Calculated properties

Mg2PdSn2 (space group I4_1/amd, No. 141), (0 0 1) surface plane, 14.7 Å film by r²SCAN+D3(BJ)-ATM -> surface energy per unit area 0.91 J m-2
Sc4TiN5 (space group I4/mmm, No. 139), (1 1 0) surface plane, 6.6 Å film by HSEsol (remark: doubtful: it includes the strain energy of another functional's geometry) -> surface energy per unit area 1.46 J m-2
Ti8Si2C3N (space group Cm) by r2SCAN -> calculated E_gap 0.00 eV
La3Co2In4 (space group P3, No. 143), Zn incorporated on the In sublattice (next to 3 In and 6 La), 1 in 12 by r2SCAN -> substitutional energy 0.27 eV
MoCoGa (space group I4mm), (110) surface, 13.7 Å film by HSE06 -> mean density of states in a window of roughly ±0.2 eV centred on EF 0.362 states/eV per atom, spin polarization ratio near the Fermi energy -23.26 %, largest local magnetic moment (spin contribution) 1.892 μB
IrRhZnAl (space group F-43m, No. 216) by r2SCAN -> length of lattice vector a 5.975 angstrom
SrBi2HfSO5 (space group P1, No. 1) by r2SCAN -> mean atomic volume 17.8 Å³ per atom
KTaO3 (space group C2/m), neutral K vacancy, 30-atom cell by HSE06 -> mean outward NN displacement Δr around the defect 0.060 angstrom, max. displacement of host atoms 0.977 angstrom
Co3Ga4 (space group C2/m, No. 12) by N12 -> mean density of states in a window of roughly ±0.4 eV centred on EF 0.715 states/eV per atom
Ni6Cu5Al (space group Immm) by r2SCAN -> calculated E_gap 0.00 eV
Ti3TaMo8 (space group Immm, No. 71) by r²SCAN+SOC -> mean density of states in a window of roughly ±0.4 eV centred on EF 0.738 states/eV per atom
ZnSiO3 (space group Ibam, No. 72), Ga incorporated on the Si sublattice, 1 in 8 by LDA (remark: doubtful: it includes the strain energy of another functional's geometry) -> substitutional energy 5.67 eV
Cs5F4Cl (space group C2/m, No. 12), neutral vacant F site (site 1 of 2), 30-atom cell by TM (remark: doubtful: the moment doesn't fit the electron count, so bands are partly filled on this k-mesh) -> net spin magnetic moment per cell 0.819 μB, largest local magnetic moment (spin contribution) 0.020 μB
MgLa2GeO6 (space group R-3), Cd substituting for La, 1 in 6 by PBEsol (remark: doubtful: the moment doesn't fit the electron count, so bands are partly filled on this k-mesh) -> net spin magnetic moment per cell 0.615 μB, largest local magnetic moment (spin contribution) 0.050 μB
HfAuAl (space group P-6m2), neutral Hf vacancy, 36-atom cell, from the pure elements by PBEsol -> defect formation enthalpy ΔHf 2.67 eV
V5Mo2 (space group C2/m, No. 12), (1 0 0) surface plane, 4.5 Å film by PBEsol -> work function Φ 3.72 eV
SnGe8C (space group Cm, No. 8), Al incorporated on the Ge sublattice (site 4 of 8), 1 in 24 by AM05 -> mean density of states in a window of roughly ±0.4 eV centred on EF 0.140 states/eV per atom
Ba2H3I (space group P-3m1, No. 164), (11-20) surface plane, 6.7 Å film by HSE06 -> film thickness (nucleus to nucleus) 4.825 angstrom, minimum interatomic distance 2.426 angstrom
ordered Sn0.6Ge0.4 (space group R3m, No. 160) by PBEsol -> mean atomic volume 29.8 Å³ per atom
SrMgAuAg (space group R3m), (11-20) surface, 11.7 Å film by HSE06 -> mean density of states in a window of roughly ±0.2 eV centred on EF 0.340 states/eV per atom
Ta2SnTe6 (space group C2/m, No. 12) by r²SCAN+rVV10 -> mean density of states in a window of roughly ±0.4 eV centred on EF 0.453 states/eV per atom, G_VRH 19.08 GPa, Young's modulus E in the Hill approximation 47.38 GPa, Poisson's ratio νH in the Hill approximation 0.241
La4GePTe2 (space group P2/m, No. 10), neutral Te-on-P antisite, 32-atom cell, from the pure elements by HSE06 (remark: doubtful: it includes the strain energy of another functional's geometry) -> defect formation enthalpy ΔHf -0.06 eV
WAl5 (space group P6_322, No. 182), Pb incorporated on the W sublattice, 1 in 8 by r2SCAN -> mean density of states in a window of roughly ±0.4 eV centred on EF 0.289 states/eV per atom
BaSn2Te3 (space group Pmc2_1, No. 26), (1 1 0) surface plane, 12.3 Å film by LDA (remark: doubtful: it includes the strain energy of another functional's geometry) -> surface energy per unit area 0.53 J m-2
TiVCSi (space group Pmm2, No. 25), neutral vacant Ti site (4-fold site), 32-atom cell by r2SCAN -> mean density of states in a window of roughly ±0.4 eV centred on EF 0.593 states/eV per atom
Zr4PdAg (space group P4/mmm) by HSE06 -> mean density of states in a window of roughly ±0.4 eV centred on EF 0.475 states/eV per atom
Ag3AsO3 (space group R3c) by WC -> calculated E_gap 1.91 eV
LaMnGe (space group P4/nmm, No. 129) by HSEsol -> largest local magnetic moment (spin contribution) 3.938 μB; vs experimental value: ordered moment = 2.41 μB (for Mn, 280 K, neutron powder diffraction)
CaLa2CBi (space group P4/mmm, No. 123) by HSE06 -> elastic stiffness constant C33 111.9 GPa, elastic stiffness constant C44 42.38 GPa, Poisson's ratio νH in the Hill approximation 0.211
Hf2ZrCo3 (space group P4/mmm, No. 123), (1 1 0) surface plane, 4.4 Å film by PBEsol -> work function Φ 3.80 eV
SrMg2Rh (space group R3m, No. 160), neutral Rh-on-Mg antisite (site 2 of 2), 32-atom cell, from the pure elements by HSE06 (remark: doubtful: it includes the strain energy of another functional's geometry) -> defect formation enthalpy ΔHf 0.39 eV
TiCoSn (space group P6_3/mmc, No. 194), (11-20) surface plane, 8.8 Å film by r²SCAN+rVV10 -> mean density of states in a window of roughly ±0.2 eV centred on EF 1.004 states/eV per atom